Computed values

Task: estimate the GGA-PBEsol result for Ga4Al2PN5 in C2.
Answer: G<sub>H</sub> 89.38 GPa, Young's modulus (Voigt–Reuss–Hill average) 226.6 GPa, highest zone-center phonon frequency of the computed cell 664.6 cm-1, alloy formation enthalpy from the I-4m2 parent compounds Ga<sub>2</sub>AlN<sub>3</sub> and Ga<sub>2</sub>AlP<sub>3</sub> 163.8 meV per atom, Poisson's ratio (Voigt–Reuss–Hill average) 0.268 and empirical Vickers hardness estimate 13.50 GPa

Q: What does rVV10 give for Sb<sub>2</sub>Se<sub>2</sub>SnTe<sub>2</sub> in R3m, #160?
A: The G<sub>H</sub> is 20.52 GPa, the Young's modulus (Voigt–Reuss–Hill average) is 51.72 GPa, the elastic stiffness constant C<sub>11</sub> is 75.16 GPa, the elastic stiffness constant C<sub>12</sub> is 22.01 GPa, the elastic stiffness constant C<sub>13</sub> is 24.80 GPa and the elastic stiffness constant C<sub>33</sub> is 41.48 GPa.

Q: What does MACE-MPA-0+D3(BJ) (machine-learned potential) give for Cu<sub>2</sub>InO<sub>4</sub>Sc in C2/m, #12?
A: The G<sub>H</sub> is 35.99 GPa, the Young's modulus (Voigt–Reuss–Hill average) is 98.83 GPa, the Poisson's ratio (Voigt–Reuss–Hill average) is 0.373, the speed of sound (longitudinal, polycrystalline) is 5.718 km s⁻¹, the S-wave velocity of the polycrystalline material is 2.575 km s⁻¹ and the θ<sub>D</sub> from elastic constants is 363.9 K.

Q: What does PBE+D3(BJ) give for aluminum antimonide?
A: The G<sub>H</sub> is 29.26 GPa, the Young's modulus (Voigt–Reuss–Hill average) is 74.47 GPa, the elastic stiffness constant C<sub>11</sub> is 81.21 GPa, the elastic stiffness constant C<sub>12</sub> is 41.20 GPa, the elastic stiffness constant C<sub>44</sub> is 37.76 GPa and the Poisson's ratio (Voigt–Reuss–Hill average) is 0.272.
In the lab, it shows a shear modulus of 31.9 GPa, a Young's modulus of 83 GPa (polycrystal, 298 K), a C11 of 87.69 GPa (single crystal, 298 K), a C12 of 43.41 GPa (single crystal, 298 K), a C44 of 41.3 GPa (ZnS type, single crystal, adiabatic) and a Poisson's ratio of 0.268 (isotropic average of measured elastic constants).

Task: estimate the EAM (force field) result for CoFe<sub>3</sub>Ti<sub>4</sub> in Im-3m, #229.
Answer: G<sub>H</sub> 50.35 GPa, Young's modulus (Voigt–Reuss–Hill average) 134.8 GPa, highest zone-center phonon frequency of the computed cell 314.5 cm-1, alloy formation enthalpy from the Pm-3m parent compounds TiFe and TiCo -7.446 meV per atom, Poisson's ratio (Voigt–Reuss–Hill average) 0.339 and speed of sound (longitudinal, polycrystalline) 5.786 km s⁻¹

Task: estimate the GGA-PBEsol result for Cd<sub>2</sub>HgMg<sub>2</sub>Te<sub>5</sub> in R3m, #160.
Answer: G<sub>H</sub> 12.96 GPa, Young's modulus (Voigt–Reuss–Hill average) 35.04 GPa, elastic stiffness constant C<sub>11</sub> 61.31 GPa and elastic stiffness constant C<sub>12</sub> 31.24 GPa

Q: What does PET-MAD-S 1.6 (machine-learned potential) give for Mo<sub>5</sub>Nb in P2/m, #10?
A: The G<sub>H</sub> is 90.27 GPa, the Young's modulus (Voigt–Reuss–Hill average) is 230.1 GPa, the Poisson's ratio (Voigt–Reuss–Hill average) is 0.275, the speed of sound (longitudinal, polycrystalline) is 5.432 km s⁻¹, the S-wave velocity of the polycrystalline material is 3.028 km s⁻¹ and the θ<sub>D</sub> from elastic constants is 397.5 K.

Task: estimate the PET-MAD-S 1.6+D3(BJ) (machine-learned potential) result for Al<sub>4</sub>GaInN<sub>6</sub> in P1, #1.
Answer: G<sub>H</sub> 112.1 GPa, Young's modulus (Voigt–Reuss–Hill average) 281.9 GPa, highest zone-center phonon frequency of the computed cell 764.3 cm-1, alloy formation enthalpy from the R3 parent compounds InGa<sub>5</sub>N<sub>6</sub> and InAl<sub>5</sub>N<sub>6</sub> -2.942 meV per atom, Poisson's ratio (Voigt–Reuss–Hill average) 0.258 and empirical Vickers hardness estimate 16.92 GPa